Computed values

Q: What does rev-vdW-DF2 give for PbTiCSn in P3m1 (P = 8 GPa)?
A: The unit-cell edge length a is 3.321 angstrom, the c is 24.47 angstrom, the density ρ is 8.222 g/cm^3, the avg. NN distance rNN is 2.298 angstrom, the minimum first-shell distance around Pb is 2.758 angstrom and the longest Pb–neighbour distance in the first coordination sphere is 3.423 angstrom.

Q: What does DFT (r2SCAN) give for PbHg2SeTe2 in Imm2?
A: The volume per atom is 37.1 Å^3/atom.

Task: estimate the DFT-PBE result for B1 rubidium fluoride.
Answer: volume per atom 23.4 Å^3/atom
Experimentally, it has a volume of 22.43 Å³/atom (diffraction).

Q: What does DFT-PBE give for NaTl-type LiIn?
A: The ΔHf is -0.28 eV per atom.